Computed values

| Crystal | Space group | System | Functional | Remark | Result | experiment |
|---|---|---|---|---|---|---|
| CdZn5S4Se2 | P3m1 | - | DFT-PBE | - | unit-cell edge length a 3.969 Å; c 19.56 Å | - |
| Nb2Se3 | P21/m | (010) surface, 6.9 Å film | DFT (r2SCAN) | - | near-Fermi-level density of states (DOS, window half-width ≈ 0.2 eV) 0.389 states/eV per atom | - |
| rhombohedral In2S3 (indium sulfide) | R-3m | free-standing 2D crystal, 2-layer slab | PBE+D3(BJ) | - | calculated band gap 0.84 eV | bulk In2S3 (beta, tetragonal, I41/amd): band gap = 2.0 eV (single crystal, optical absorption) |
| hexagonal HfScSi | P6_3/mmc | neutral Hf vacancy (V_Hf), 36-atom host supercell | DFT-PBEsol | - | near-Fermi-level density of states (DOS, window half-width ≈ 0.4 eV) 0.852 states/eV per atom | - |
| yuanjiangite (SnAu) | - | Cd atom occupying a Sn lattice site (Cd_Sn), on 1 of 16 sublattice sites | MACE-MPA-0 (machine-learned potential) | - | substitutional energy 0.06 eV | - |
| triclinic GaIn2AlP3As | P1 | - | PBE+D3 | doubtful: it includes the strain energy of another functional's geometry | mixing enthalpy with respect to Cm In3GaP3As and Cm Al3GaP3As 7.482 meV/atom | - |
| CrSi2-type Sn2Hf | - | - | DFT-PBEsol | - | near-Fermi-level density of states (DOS, window half-width ≈ 0.2 eV) 0.414 states/eV per atom | - |
| trigonal In5SiGa2Te2Se6 | P3m1 | closely spaced dopants | PBE+D3(BJ) | doubtful | total spin moment m_s of the cell 0.216 μ_B; maximum spin magnetic moment on a single atom 0.035 μ_B | - |
| wurtzite aluminum antimonide(11-20) surface | - | film thickness 13.1 Å | DFT (r2SCAN) | doubtful: it includes the strain energy of another functional's geometry | E_surf 0.59 J/m2 | - |
| portlandite (CaH2O2) | - | free-standing 2D crystal, 2-layer slab | PBE+D3(BJ) | - | calculated band gap 3.68 eV | - |
| cubic ZnCd3Se4 | P-43m | As atom occupying a Se lattice site (As_Se), on 1 of 16 sublattice sites | vdW-DF-C09 | - | calculated largest eigenvalue gap in the neighborhood of the Fermi level 0.582 eV; calculated highest occupied to lowest unoccupied eigenvalue gap 0.000 eV | - |
| 3R-tungsten disulfide | - | - | GW (G0W0@PBE) | - | calculated band gap 1.41 eV | optical gap = 2.07 eV (3R) |
| monoclinic MnLi2O2F(010) surface | Cc | film thickness 13.1 Å | MACE-MPA-0 (machine-learned potential) | - | E_surf 1.05 J/m2 | - |
| AlB2-type magnesium diboride | P6/mmm | O atom occupying a B lattice site (O_B), on 1 of 16 sublattice sites | PBE+D3(BJ) | - | near-Fermi-level density of states (DOS, window half-width ≈ 0.4 eV) 0.207 states/eV per atom | - |
| trigonal ZnHgTe2 | P3m1 | - | DFT-PBEsol | - | unit-cell edge length a 4.435 Å; c 7.327 Å | - |
| orthorhombic Ta2HfC3 | Immm | B atom occupying a C lattice site (B_C) (site 2 of 2), doped with 6.67% boron | DFT (r2SCAN) | - | near-Fermi-level density of states (DOS, window half-width ≈ 0.4 eV) 0.257 states/eV per atom | - |
| MnPtGa | P63/mmc | neutral Mn-on-Ga antisite, 36-atom cell | DFT-PBEsol | - | near-Fermi-level density of states (DOS, window half-width ≈ 0.4 eV) 0.600 states/eV per atom; spin polarization near the Fermi level -28.56 %; total spin moment m_s of the cell 45.09 μ_B; maximum spin magnetic moment on a single atom 3.365 μ_B | - |
| tetragonal PbSn3Se2Te2 | I4/mmm | - | LDA (VWN) | doubtful: it includes the strain energy of another functional's geometry | mixing enthalpy with respect to P4/mmm Pb2SeTe and P4/mmm Sn2SeTe -2.720 meV/atom | - |
| TiN (titanium nitride) | - | - | AM05 | - | cell volume per atom 9.3 Å3/atom | volume = 9.49 Å³/atom (diffraction) |
| cubic Al4AsP3 | P-43m | - | PBE+D3(BJ) | - | G_Hill 45.77 GPa; E_Hill 116.1 GPa; highest Γ-point phonon frequency of the simulation cell 429.6 cm⁻¹; mixing enthalpy with respect to F-43m AlAs and F-43m AlP 5.640 meV/atom; ν_VRH 0.269; H_V (empirical estimate) 6.911 GPa | - |
| trigonal AlGa2As3 | P3m1 | neutral Ga-on-As antisite (Ga_As) (next to 1 Al and 3 Ga), +3% equibiaxial strain in (0001) ∥ cubic {111}, supercell size: 24 atoms | hybrid DFT (HSE06) | doubtful: the moment doesn't fit the electron count, so bands are partly filled on this k-mesh | calculated largest eigenvalue gap in the neighborhood of the Fermi level 0.234 eV; calculated highest occupied to lowest unoccupied eigenvalue gap 0.000 eV; total spin moment m_s of the cell 0.998 μ_B; maximum spin magnetic moment on a single atom 0.156 μ_B | - |
| wurtzite ZnS | P63mc | (11-20) surface, 5.7 Å film | PBE+D3 | doubtful: it includes the strain energy of another functional's geometry | E_surf 0.77 J/m2 | - |
| tetragonal InCu2La2(101) surface | P4/mbm | film thickness 5.3 Å | PET-OMat-S (machine-learned potential) | - | E_surf 0.86 J/m2 | - |
| tetragonal SnZrBa2O6 | P4/mmm | - | MACE-MPA-0 (machine-learned potential) | - | elastic stiffness constant C44 79.18 GPa; ν_VRH 0.250; longitudinal acoustic velocity (polycrystalline average) 6.234 km/s; v_t (polycrystal) 3.598 km/s; θ_D^el 481.8 K | - |
| tetragonal Pb2Pd(101) surface | I4/mcm | film thickness 9.1 Å | DFT-PBE | doubtful | near-Fermi-level density of states (DOS, window half-width ≈ 0.2 eV) 0.559 states/eV per atom | - |
| rhombohedral Sn2CuAgNi4 | R-3m | - | DFT (LDA) | - | near-Fermi-level density of states (DOS, window half-width ≈ 0.4 eV) 0.515 states/eV per atom | - |
| orthorhombic TiHfN2(010) surface | Pmmn | film thickness 6.6 Å | DFT-PBE | - | E_surf 1.43 J/m2 | - |
| beta-silicon nitride(0001) surface | P6_3/m | film thickness 4.4 Å | DFT-PBE | - | IP 5.84 eV | - |
| tetragonal Ba2S3 | I4_1md | Y atom occupying a Ba lattice site (Y_Ba) (5-fold site), doped with 25% yttrium | DFT-PBE | - | calculated highest occupied to lowest unoccupied eigenvalue gap 0.000 eV | - |
| RuC2 | Pmmn | (100) surface, 3.8 Å film | DFT-PBEsol | - | E_surf 3.46 J/m2 | - |
| monoclinic Pd2SiGe | P2_1 | - | DFT-PBEsol | - | near-Fermi-level density of states (DOS, window half-width ≈ 0.2 eV) 0.306 states/eV per atom | - |
| trigonal ZrHf2CN2 | P-3m1 | - | DFT (r2SCAN) | - | unit-cell edge length a 3.238 Å; c 7.933 Å | - |